Calculated properties

[rVV10] HfPt₃S₈ (C2/m): lowest optical phonon at the zone centre (negative if imaginary) = -66.55 cm⁻¹
[HSEsol] Nb24Al27Co (R-3m): density of states within about 0.4 eV of the Fermi level = 0.445 states/eV per atom
[r2SCAN meta-GGA] clinopyroxene CaFeGe₂O₆, (001) surface, 7.8-Å-thick slab: surface energy = 0.89 J/m2
[r2SCAN meta-GGA] CsPb₂F₅ (I4/mmm), (100) surface, 7.1-Å-thick slab (remark: doubtful: the cell's symmetry or starting geometry may have kept it from a lower structure): surface energy = 0.37 J/m2
[GGA-PBEsol] Ta₅Rh (Cmmm): bulk modulus = 226 GPa
[r2SCAN meta-GGA] lead borophosphate (PbBPO₅) (P3₂21): volume = 11.9 Å³/atom [measured: volume 11.55 Å³/atom (diffraction)]
[GGA-PBEsol] Ca₂SnS₄ (Pbam), (100) surface, 14.1-Å-thick slab: calculated band gap = 0.46 eV [measured: bulk Ca2SnS4 (orthorhombic): band gap 2.32 eV]
[DSH] KLaO₂ (P6₃/mmc), neutral K vacancy (VK), periodic cell with 32 atoms: calculated gap between filled and empty levels = 0.000 eV, net spin moment of the cell = 1 μB, largest spin moment on one atom = 0.101 μB
[r2SCAN meta-GGA] Au₅Cu₃ (P4/mmm), (110) surface, 10.0-Å-thick slab: mean distance to the nearest neighbour = 2.641 Å, distance between the film's outermost nuclei = 8.107 Å, shortest distance between two atoms = 2.615 Å
[r²SCAN+D3(BJ)] BeLa₃AlS₇ (P6₃), Ge replacing Al (GeAl), substitution level 1/4: substitution energy = 3.10 eV
[HSE06 hybrid DFT] Ga₆PAs₄Sb (Cm), neutral P antisite on the As site (PAs) (site 2 of 4), 36-atom cell, μi = μi(pure element) (remark: doubtful: it includes the strain energy of another functional's geometry): formation energy = -0.04 eV
[DFT-LDA] IrRh₂Pt (P4/mmm), (110) surface, 7.6-Å-thick slab: density of states within about 0.2 eV of the Fermi level = 1.501 states/eV per atom
[GGA-PBEsol] Ta₂Nb₅ (R3̄m), (0001) surface, 6.6-Å-thick slab: surface energy = 2.96 J/m2
[MACE-MPA-0 (machine-learned potential)] Cu₂CdSnTe₄ (I4̄2m), In replacing Cd (InCd), substitution level 1/4: substitution energy = 0.24 eV
[DFT-LDA] MgIn₂P₂ (P6₃/mmc), (101̄0) surface, 6.8-Å-thick slab: calculated band gap = 0.00 eV
[MACE-MPA-0 (machine-learned potential)] LaSc2Al3 (P4/mmm), (110) surface, 12.2 Å film: surface energy = 1.06 J/m2
[GGA-PBEsol] Co₂PtCu₄Al₃ (P3m1), neutral Co vacancy (VCo) (11-fold site), periodic cell with 30 atoms: density of states within about 0.4 eV of the Fermi level = 0.759 states/eV per atom, spin polarisation near the Fermi level = -17.53 %, net spin moment of the cell = 2.028 μB, largest spin moment on one atom = 1.012 μB
[HSE06 hybrid DFT] Al₂AsSb (R3̄m), (010) surface, 3.8-Å-thick slab (remark: doubtful): calculated band gap = 0.23 eV
[r2SCAN meta-GGA] rhombohedral antimony (R3̄m), Ta at a substitutional site (TaSb), substitution level 1/54: lattice constant a = 4.339 Å, lattice constant c = 11.41 Å, mean distance from the doped site to its 6 nearest neighbours = 2.876 Å, change in volume per atom = -1.687 %
[rVV10] monoclinic aluminum niobate, (110) surface, 3.6-Å-thick slab: calculated band gap = 3.85 eV
[GGA-PBEsol] HgZnSeTe (Pmn2₁): bulk modulus = 50 GPa
[DD-RSH-CAM] RbTlS₂O₈ (R32), Se replacing S (SeS), substitution level 1/8: calculated widest gap near the Fermi level = 6.207 eV, calculated gap between filled and empty levels = 6.207 eV
[r2SCAN meta-GGA] Ta2Pt9Ag (P4/mmm), neutral Pt vacancy (site 1 of 4), 24-atom cell, from the pure elements: formation energy = 1.42 eV
[GGA-PBEsol] Mg5Bi (P-62m), (10-10) surface, 9.6 Å film: work function = 3.53 eV
[r2SCAN meta-GGA] Nb3V2C2N3 (P3m1), Ta substituting for Nb (site 1 of 3), 1 in 12: density of states within about 0.4 eV of the Fermi level = 0.506 states/eV per atom
[HISS] KNaZnSe₂, (001) slab, around 8 Å in thickness, indices relative to the ordered structure's axes, outermost Se exchanged for S: calculated band gap = 3.46 eV
[r2SCAN meta-GGA] Ti₈Sn (I4/mmm), neutral Ti vacancy (VTi) (next to 2 Sn and 10 Ti), Ti-rich case, periodic cell with 27 atoms: formation energy = 1.87 eV
[MS1] Ba₆NiAu (P3̄1c): density of states within about 0.4 eV of the Fermi level = 0.904 states/eV per atom
[MS-B86bl] TaZn₈ (I4/mmm): density of states within about 0.2 eV of the Fermi level = 0.387 states/eV per atom
[r2SCAN meta-GGA] Fe₁₀Co₁₂AlIn (C2/m): formation energy = -0.22 eV/atom
[HISS] FePd₃Cu (Cmcm), (100) surface, 7.8-Å-thick slab (remark: doubtful): density of states within about 0.2 eV of the Fermi level = 0.170 states/eV per atom, spin polarisation near the Fermi level = -15.48 %
[rev-vdW-DF2] HfPtS₄ (C2/m): electron effective mass = 0.60 m_e